Simulation summary

monoclinic Hg₃Se₂Br₂ in No. 12 was studied in r2SCANh, where its cell parameter a equals 17.901 Å, its length of lattice vector b equals 9.541 Å, its c-axis lattice parameter equals 9.888 Å and its beta equals 90.63 degrees. Experiment gives it a = 17.529, b = 9.408, c = 9.775 Å (on the paper's own axes).
Within DFT-r2SCAN, braunite (Mn₇SiO₁₂) is found to have a cell parameter a of 9.448 Å and a c-axis lattice parameter of 18.682 Å. In experiments on Mn7SiO12 (I41/acd), a = 9.44, c = 18.76 Å (braunite).
Within RPBE, orthorhombic EuCdGeS₄ in No. 40 is found to have a cell parameter a of 10.580 Å, a length of lattice vector b of 10.480 Å and a c-axis lattice parameter of 6.585 Å.
Be2C in Fm-3m was studied in r2SCANh, where its cell parameter a equals 4.314 Å. Measurements on it find a = 4.339 Å (cubic).
tetragonal CsAuI₃ perovskite was studied in vdW-DF2, where its cell parameter a equals 8.643 Å and its c-axis lattice parameter equals 12.527 Å. When CsAuI3 (I4/mmm) is measured, a = 8.284, c = 12.092 Å (tetragonal distorted perovskite, powder X-ray diffraction).
B2 HfCo in No. 221 was studied in DFT-r2SCAN, where its cell parameter a equals 3.168 Å. Experimentally, it has a = 3.165 Å (primitive cubic, powder, mechanically alloyed).
ferroelectric tin hypothiodiphosphate was studied in DFT-HSE06 (remark: it relaxed far from the starting structure), where its cell parameter a equals 6.595 Å, its length of lattice vector b equals 7.702 Å, its c-axis lattice parameter equals 12.030 Å and its beta equals 124.13 degrees. As measured, it has a = 6.529, b = 7.485, c = 11.317 Å (on the paper's own axes).
Within vdW-DF3-opt2, orthorhombic SrSn₂Se₄ in No. 43 (remark: it relaxed far from the starting structure) is found to have a cell parameter a of 20.997 Å, a length of lattice vector b of 21.138 Å and a c-axis lattice parameter of 14.916 Å. As measured, SrSn2Se4 (Fdd2) has a = 21.892, b = 21.893, c = 13.547 Å (293 K, diffraction, on the paper's own axes).
γ-CsPbI3 in Pnma was studied in revPBE, where its cell parameter a equals 9.237 Å, its length of lattice vector b equals 12.903 Å and its c-axis lattice parameter equals 9.007 Å. In the lab, it shows a = 10.434, b = 4.79, c = 17.761 Å (293 K, diffraction, on the paper's own axes).
Within DFT-r2SCAN, TiAl3-type TaPd₃ is found to have a cell parameter a of 3.894 Å and a c-axis lattice parameter of 8.007 Å. As measured, it has a = 3.89 Å (TiAl3 type (DO22)).
triclinic NaYbP₂S₆ in No. 2 was studied in SCAN, where its cell parameter a equals 6.911 Å, its length of lattice vector b equals 7.092 Å, its c-axis lattice parameter equals 9.106 Å, its α equals 87.01 degrees, its beta equals 88.07 degrees and its γ equals 88.32 degrees.
tetragonal potassium tetrahydroborate in No. 137 was studied in r2SCAN+rVV10, where its cell parameter a equals 4.633 Å and its c-axis lattice parameter equals 6.495 Å. Experimentally, it has a = 4.684, c = 6.571 Å (diffraction).
Within HSEsol, Cr3Si-type trimolybdenum silicide is found to have a cell parameter a of 4.829 Å. When it is measured, a = 4.886 Å (diffraction).
WCl4 in C2/m was studied in optB86b-vdW, where its cell parameter a equals 11.726 Å, its length of lattice vector b equals 6.445 Å, its c-axis lattice parameter equals 8.147 Å and its beta equals 131.45 degrees. Measurements on it find a = 11.782, b = 6.475, c = 8.062 Å (single crystal, single-crystal X-ray diffraction, on the paper's own axes).
Within PBE0, marcasite chromium diantimonide is found to have a cell parameter a of 6.181 Å, a length of lattice vector b of 6.990 Å and a c-axis lattice parameter of 3.258 Å. In the lab, CrSb2 (Pnnm) shows a = 6.034, b = 6.866, c = 3.266 Å (polycrystal, X-ray diffraction, on the paper's own axes).
monoclinic phosphoric acid in No. 14 was studied in revPBE (remark: it relaxed far from the starting structure), where its cell parameter a equals 6.115 Å, its length of lattice vector b equals 4.959 Å, its c-axis lattice parameter equals 14.419 Å and its beta equals 95.09 degrees.